First-principles data

1. V2MgO4 (Pbcm): r2SCAN+U net moment 0.00 μB per atom
2. C12H13NO4S (P-1): r2SCAN + SOC valence spin splitting 0.00 meV, valence spin splitting coefficient α 0.00 eV Å, conduction spin splitting 0.00 meV, conduction spin splitting coefficient α 0.00 eV Å
3. PdK2H2F8 (P2_1/c): r2SCAN shifted to the HSE06 gap onset of direct absorption at 1 per μm 4.38 eV, theoretical onset above band gap 0.14 eV, onset of direct absorption at 10 per μm 5.98 eV, direct absorption at 589 nm 0.00 per μm, efficiency of an ideal solar cell 0.5 μm thick by direct absorption 0.0 %
4. Cu5Cr2O18P4 (C2/m): r2SCAN+U energy above hull 0.0 meV/atom, density 4.37 g/cm³
5. Cs2MnICl6 (I4/mmm): r2SCAN+U+rVV10 sizes of spin moments (with spin-orbit coupling, Mn) 3.84 μB
6. CrSc2SbO8 (Cmmm): r2SCAN+U mean Bader charge (Sc) 2.14 e, mean Bader charge (Cr) 2.24 e, mean Bader charge (Sb) 3.08 e, mean Bader charge (O) -1.20 e
7. IrSr2Li3O6 (P-1): r2SCAN shifted to the HSE06 gap onset of direct absorption at 10 per μm 1.93 eV, efficiency of an ideal solar cell 0.5 μm thick by direct absorption 17.0 %
8. AuHI (Fmmm): r2SCAN+rVV10 shifted to the HSE06 gap refractive index at long wavelengths 2.58, electronic permittivity 6.66, refractive index at 589 nm 2.84, birefringence at long wavelengths 0.814, birefringence at 589 nm 1.100, onset of direct absorption at 1 per μm 3.02 eV
9. KV2(P2O7)2 (P-1): r2SCAN+U field gradient Vzz (K) -2.12 ×10²¹ V/m², field gradient's asymmetry (K) 0.67, quadrupole coupling size (K) 3.08 MHz, highest NQR line (K) 1.65 MHz, field gradient Vzz (V) -6.62 ×10²¹ V/m², field gradient's asymmetry (V) 0.80
10. Pt6VSb (P4/mmm): r²SCAN resistivity times mean free path along worst axis 18.7 ×10⁻¹⁶ Ω m², spin polarisation of current 34 %
11. AlRbCsF6 (P3m1): r²SCAN mean Bader charge (Cs) 0.94 e, mean Bader charge (Rb) 0.93 e, mean Bader charge (Al) 2.63 e, mean Bader charge (F) -0.75 e
12. GaZn2CuSe4 (R3m): r²SCAN mean Bader basin volume (Cu) 15.5 Å³, mean Bader basin volume (Zn) 14.7 Å³, mean Bader basin volume (Ga) 16.5 Å³, mean Bader basin volume (Se) 30.1 Å³
13. GaCu4Pd5 (P4/mmm): r²SCAN mean interband ε2 from 800 to 2500 nm 37
14. CaRh2PdB (P4/mmm): r²SCAN nearest neighbours (Rh–B) 2.09 Å, nearest neighbours (Pd–B) 2.12 Å, nearest neighbours (Ca–Pd) 2.95 Å
15. Sn2Ag (I4/mmm): r²SCAN states at the Fermi level 0.39 per eV per atom
16. RuKCl6 (R-3): r2SCAN+rVV10 shifted to the HSE06 gap refractive index at 589 nm (across c) 2.75, refractive index at 589 nm (along c) 2.97
17. CoBaTe2O8 (C2/m): r2SCAN+U shear modulus 17.6 GPa, Young's modulus 45.9 GPa, Poisson ratio 0.30, density 4.91 g/cm³, hydrostatic bulk modulus 31.6 GPa, universal anisotropy index 4.2
18. Zn6AuPd5 (Cmmm): r²SCAN resistivity times mean free path along worst axis 14.9 ×10⁻¹⁶ Ω m²
19. Ag2MgGeS4 (I-4): r²SCAN mean Bader charge (Ag) 0.44 e, mean Bader charge (Mg) 1.68 e, mean Bader charge (Ge) 1.45 e, mean Bader charge (S) -1.00 e
20. AlHfCu2 (P6_3/mmc): r²SCAN states at Fermi level with spin-orbit coupling 0.31 per eV per atom, cohesive energy with spin-orbit coupling 4.71 eV/atom
21. C16H13ClO3S (P-1): r2SCAN+rVV10 electrons per atom (filled shells, C 2p) 2.8, band centre from the valence band top (filled shells, C 2p) -4.75 eV, electrons per atom (filled shells, H 1s) 0.7, band centre from the valence band top (filled shells, H 1s) -5.35 eV, electrons per atom (filled shells, O 2p) 4.5, band centre from the valence band top (filled shells, O 2p) -4.18 eV
22. ULa2Ca3P6 (C2/m): r2SCAN+rVV10 energy above hull 51 meV/atom, cohesive energy 4.98 eV/atom, density 4.54 g/cm³, formation energy with spin-orbit coupling -1.461 eV/atom
23. In3Pt2Ca2Ge (Cm): r²SCAN mean Bader charge (Ca) 1.40 e, mean Bader charge (Pt) -1.49 e, mean Bader charge (In) 0.13 e, mean Bader charge (Ge) -0.18 e
24. GeO2 (C2/c): r²SCAN gap slope with pressure 64.1 meV/GPa, theoretical gap slope with log volume -1.02 eV, theoretical least direct gap slope with log volume -0.86 eV, hydrostatic bulk modulus 15.9 GPa [experiment: GeO2 (P42/mnm): bulk modulus 247 GPa (powder, diamond-anvil X-ray diffraction)]